DFT results

With DFT (PBEsol), we obtain for tetragonal VHf$_2$Ti$_2$N$_5$ in I4mm a density of 9.421 g/cm^3, an avg. NN distance r$_{NN}$ of 2.098 Å, a cell length a of 3.056 Å, a c lattice constant of 21.65 Å and a ⟨d⟩ from the Hf site to its 6 NNs of 2.169 Å. In the lab, Sb (Cmce) shows a = 4.3, c = 4.7 Å (film, 2.1 nm, LEED, on the paper's own axes). In the lab, Sb (α, R-3m) shows a density of 6.68 g/cm³. With PBE+D3(BJ), we obtain for orthorhombic elemental antimony (Sb) in Cmce a density of 6.808 g/cm^3, an avg. NN distance r$_{NN}$ of 2.877 Å, a cell length a of 4.324 Å, a unit-cell parameter b of 11.98 Å, a c lattice constant of 4.586 Å and a ⟨d⟩ from the Sb site to its 3 NNs of 2.903 Å. Calculations on cubic Zn$_7$Pt$_3$ in Im-3m with r2SCAN meta-GGA yield a density of 10.19 g/cm^3, an avg. NN distance r$_{NN}$ of 2.559 Å, a cell length a of 8.793 Å and a mean first-shell distance at the Zn site of 2.649 Å. Experiment gives Pb2Hg (leadamalgam, I4/mmm) a density of 11.98 g/cm³ (from X-ray cell). With r2SCAN meta-GGA, we obtain for tetragonal Pb$_2$Hg in I4/mcm a density of 11.66 g/cm^3, an avg. NN distance r$_{NN}$ of 3.172 Å, a cell length a of 7.597 Å, a c lattice constant of 6.068 Å and a ⟨d⟩ from the Hg site to its 10 NNs of 3.199 Å. Calculations on orthorhombic ordered Hf$_{0.25}$Zr$_{0.75}$Se$_2$ in Cmmm with r2SCAN meta-GGA yield a density of 6.368 g/cm^3, an avg. NN distance r$_{NN}$ of 2.800 Å, a unit-cell parameter b of 13.20 Å and a ⟨d⟩ from the Se site to its 4 NNs of 2.847 Å. Calculations on Ta3Hf2CrSb2 in Pm with DFT (PBE) yield a density of 13.15 g/cm^3, an avg. NN distance r$_{NN}$ of 2.714 Å, a cell length a of 5.240 Å, a unit-cell parameter b of 5.356 Å, a c lattice constant of 5.378 Å and a conventional unit cell angle β of 90.03 degrees. With DFT (PBEsol), we obtain for trigonal Ga$_2$InN$_2$As in P3m1 a density of 6.101 g/cm^3, an avg. NN distance r$_{NN}$ of 2.096 Å, a cell length a of 3.544 Å, a c lattice constant of 8.939 Å and a ⟨d⟩ from the N site to its 4 NNs of 2.116 Å. With DFT (PBE), we obtain for Pd4GeSi in C2/m a density of 9.596 g/cm^3, an avg. NN distance r$_{NN}$ of 2.522 Å, a cell length a of 13.75 Å, a unit-cell parameter b of 3.875 Å, a c lattice constant of 8.520 Å and a conventional unit cell angle β of 126.6 degrees.